When AuCu4Ni2 (P-1) is calculated with PET-OMat-S (machine-learned potential), the atomic volume is 12.4 Å³/atom.

We ran DFT-PBEsol on ZrW2VC4 (C2/m) and found that its atomic volume is 10.5 Å³/atom.

We ran SevenNet-l3i5 (machine-learned potential) on SnTiO3 (R-3c) and found that its atomic volume is 12.3 Å³/atom.

We ran HSE06+D3(BJ) on chloranil (C6Cl4O2) (under 3 GPa) and found that its atomic volume is 14.5 Å³/atom. Experiment gives C6Cl4O2 (P21/c) at ambient pressure a volume of 17.01 Å³/atom (100 K, diffraction).